Q: What does mBJ give for InAlO3 [R-3, no. 148]?
A: The direction-averaged hole mass mh (harmonic mean) is 2.551 mₑ.

Q: What does DFT (r2SCAN) give for cubic FeF3 [Pm-3m, no. 221] (+1.6% (001) biaxial strain)?
A: The volume per atom is 14.8 A^3/atom.
In experiments on unstrained FeF3 (R-3c), the volume is 12.98 Å³/atom (diffraction).

Q: What does DFT (r2SCAN) give for Zr2SbAs3S12 [Pm, no. 6] (remark: doubtful)?
A: The direction-averaged hole mass mh (harmonic mean) is 1.336 mₑ.

Task: estimate the DFT (PBEsol) result for PtMnFe2B4 [Pm, no. 6].
Answer: E_form -0.32 eV per atom

Q: What does PET-OMat-S (machine-learned potential) give for Al2NiRu [P4/mmm, no. 123] (remark: without LO-TO splitting)?
A: The maximum zone-center phonon frequency (no LO-TO splitting) is 380 cm⁻¹.

Task: estimate the PET-OMat-S (machine-learned potential) result for In3GaSb4 [Amm2, no. 38].
Answer: volume per atom 34.9 A^3/atom

Q: What does GLLB-SC give for AuKBrI [R3m, no. 160] (under 1.5 GPa pressure) (remark: doubtful)?
A: The direction-averaged hole mass mh (harmonic mean) is 0.210 mₑ.

Q: What does vdW-DF-C09 give for TaRuBa2O6 [Fm-3m, no. 225]?
A: The volume per atom is 13.1 A^3/atom.

Task: estimate the MS2 result for Bi2CoHf6 [P-62m, no. 189].
Answer: average DOS within approximately ±0.2 eV of the Fermi level 0.629 states/eV per atom

Q: What does revPBE give for CoTiSi [P-62m, no. 189] (+1% (0001) biaxial strain)?
A: The volume per atom is 13.3 A^3/atom.

Task: estimate the vdW-DF2 result for MoSeTe [R3m] (+2.25% shear strain between [1-100] and [11-20]) (remark: without LO-TO splitting).
Answer: maximum zone-center phonon frequency (no LO-TO splitting) 279 cm⁻¹

Task: estimate the DFT (PBEsol) result for NiAs-type BiPt.
Answer: average DOS within approximately ±0.2 eV of the Fermi level 0.463 states/eV per atom and avg. Fermi velocity vF 8.980 10⁵ m/s

Task: estimate the DFT (PBE) result for gamma''-FeN (-2.4% (001) biaxial strain) (remark: without LO-TO splitting).
Answer: maximum zone-center phonon frequency (no LO-TO splitting) 638 cm⁻¹

Q: What does HSEsol give for Cr2MnO4 [I41md, no. 109] (+3% (100) biaxial strain, out-of-plane dimension fixed)?
A: The magnetic moment is 0.00 Bohr magnetons per atom.
Experimentally, unstrained Cr2MnO4 (spinel, Fd-3m) has a saturation moment per atom of 0.171 μB.

Task: estimate the BLYP result for ZnLiPSe4 [I-4, no. 82].
Answer: calculated band gap 1.65 eV

Q: What does PBE+D3(BJ) give for berndtite (SnS2) [P-3m1, no. 164]?
A: The volume per atom is 22.5 A^3/atom.

Q: What does GFN1-xTB (tight binding) give for In4PAs2Sb [P3m1, no. 156] (remark: without LO-TO splitting)?
A: The maximum zone-center phonon frequency (no LO-TO splitting) is 329 cm⁻¹.

Task: estimate the DFT (PBEsol) result for WSn2SiO8 [R3m, no. 160].
Answer: volume per atom 26.6 A^3/atom

Q: What does DFT (PBEsol) give for AgCo [P3m1, no. 156] (ferromagnetic)?
A: The E_form is 0.26 eV per atom.

Task: estimate the MACE-MPA-0 (machine-learned potential) result for TiZrSr2O6 [Amm2, no. 38].
Answer: volume per atom 13.8 A^3/atom

Task: estimate the DFT (PBE) result for AlSc2YN4 [C2/m, no. 12] (-1% (100) biaxial strain).
Answer: strain energy per atom 3.259 meV/atom and average in-plane stress (tensile positive) -4.356 GPa

Q: What does GFN1-xTB (tight binding) give for delta′-Ti2N (+0.75% (001) biaxial strain)?
A: The strain energy per atom is 0.961 meV/atom and the average in-plane stress (tensile positive) is 1.504 GPa.

Q: What does MACE-MPA-0 (machine-learned potential) give for Zn3Cd2Mg3O8 [P3m1, no. 156]?
A: The lowest optical-branch frequency at the BZ center (negative for an imaginary mode) is 30.94 cm⁻¹.

Task: estimate the HSE06@PBE result for SiO2 [Ima2, no. 46] (ε = +2% along [100], all other strain components zero).
Answer: calculated Eg (direct) 7.612 eV
Experiment gives unstrained SiO2 (P42/mnm) an optical gap of 8.75 eV (single crystal, 290 K, optical absorption threshold).

Task: estimate the SevenNet-l3i5 (machine-learned potential) result for Ta2Se5 [Cmmm, no. 65] (under 1.5 GPa pressure).
Answer: volume per atom 27.3 A^3/atom

Q: What does DFT (PBEsol) give for VNbC [P3m1, no. 156] (+4.5% (11-20) biaxial strain, out-of-plane dimension fixed)?
A: The average DOS within approximately ±0.2 eV of the Fermi level is 0.602 states/eV per atom, the strain energy per atom is 73.90 meV/atom and the average in-plane stress (tensile positive) is 19.32 GPa.

Task: estimate the SevenNet-0 (machine-learned potential) result for SnO2 [P3221, no. 154].
Answer: E_form -1.37 eV per atom
Measurements on SnO2 (rutile, P42/mnm) find a formation enthalpy of -138.8 kcal/mol.

Task: estimate the DFT (LDA) result for PbSi3C2Ge2 [P3m1].
Answer: volume per atom 16.1 A^3/atom

Q: What does DFT (LDA) give for Bi2Se3 [Pnma] (-1.5% biaxial strain in the (010) plane) (remark: doubtful: the k-points may have missed a band edge, or a crossing of bands)?
A: The calculated band gap is 0.82 eV.
Measurements on unstrained Bi2Se3 (tetradymite, R-3m) find a band gap of 0.27 eV (298 K).

Q: What does DFT (PBE) give for D022 Pd3Ta [I4/mmm, no. 139]?
A: The volume per atom is 15.6 A^3/atom.
In experiments on Pd3Ta (I4/mmm), the volume is 15.01 Å³/atom (diffraction).

Task: estimate the DFT (LDA) result for MgGeN2 [P3m1] (at 6 GPa).
Answer: calculated Eg (direct) 0.358 eV
In experiments on MgGeN2 (Pna21), the band gap is 4.28 eV (film, optical transmittance).

Task: estimate the DFT (PBE) result for Ag3Cu2NiSn2 [R3m] (remark: doubtful: it includes the strain energy of another functional's geometry).
Answer: E_form 0.14 eV per atom